Computed values

## MnCoPt (P3m1)
GGA-PBE results
volume: 13.5 Å³ per atom

## NaCl-type SnSe, on the lattice of PbSe
PET-MAD-S 1.6 (machine-learned potential) results
shear modulus (Hill average): 22.36 GPa
Young's modulus (Hill average): 55.55 GPa
elastic constant C11: 81.37 GPa
elastic constant C12: 13.25 GPa
elastic constant C44: 16.76 GPa
Poisson's ratio (Hill average): 0.242
expt.: unstrained SnSe (Pnma): Poisson's ratio = 0.37 (ultrasonic pulse echo); unstrained SnSe (α, Pnma): shear modulus = 16 GPa, Young's modulus = 39 GPa

## C14 Laves phase TiFe2, -3% biaxial strain in the (0001) plane
LAK results
remark: doubtful
density of states within about 0.4 eV of the Fermi level: 0.576 states/eV per atom
spin polarisation near the Fermi level: -2.63 %
largest spin moment on one atom: 2.379 μB
expt.: TiFe2 (P63/mmc): ordered moment = 1.4 μB (for Fe, the largest, on the 6h site, at 4 K)

## valentinite (Sb2O3)
GGA-PBEsol results
density: 5.947 g/cm³
mean distance to the nearest neighbour: 2.009 Å
lattice constant c: 5.384 Å
mean distance from the Sb site to its 5 nearest neighbours: 2.218 Å
expt.: density = 5.8292 g/cm³ (valentinite, orthorhombic, X-ray), a = 4.917, b = 12.478, c = 5.414 Å (valentinite (orthorhombic), 300 K, powder XRD full-profile refinement, on the paper's own axes)